compound	symmetry	case	method	result	measured
Ga$_5$Al$_2$SbAs$_6$	No. 160	at 6 GPa	DFT-PBEsol	mean atomic volume 21.9 A^3/atom	-
SiC$_7$	No. 215	ε$_{biax}$ = +2% in the (001) plane, all other strains zero	DFT-PBE	lowest optical phonon frequency at Γ (imaginary shown as negative) 518.7 cm^-1; mean electronic dielectric constant ε$_∞$ 6.596	-
VMoN$_2$	No. 156	ε$_{biax}$ = -1.5% in the (0001) plane, all other strains zero	DFT-PBEsol	average distance from each atom to its closest neighbor 2.069 Å; shortest center-to-vertex distance in the V coordination polyhedron 2.035 Å; longest center-to-vertex distance in the V coordination polyhedron 2.061 Å	-
HfP$_2$S$_6$	No. 43	+1% (001) biaxial strain	DFT-r2SCAN	cell parameter a 8.051 Å; b-axis lattice constant 11.54 Å; c-axis lattice parameter 21.59 Å; density 2.866 g/cm^3; average distance from each atom to its closest neighbor 2.077 Å; shortest center-to-vertex distance in the S coordination polyhedron 2.013 Å	-
CaH12O6Br2	P321	-0.5% uniaxial strain along [0001]	vdW-DF-cx	mean atomic volume 10.2 A^3/atom	unstrained CaH12O6Br2 (P321): volume = 11.04 Å³/atom (diffraction)
PdNiSi$_2$	No. 31	+1% (100) biaxial strain	DFT-PBE	mean atomic volume 13.8 A^3/atom	-
PdSi	No. 225	-	DFT (LDA)	heat of formation -0.15 eV/atom	PdSi (Pnma): formation enthalpy = -57.8 kJ/mol
Cu$_2$InGaO$_4$	No. 164	-	GW (G₀W₀@PBEsol)	calculated VBM–CBM gap 1.58 eV	-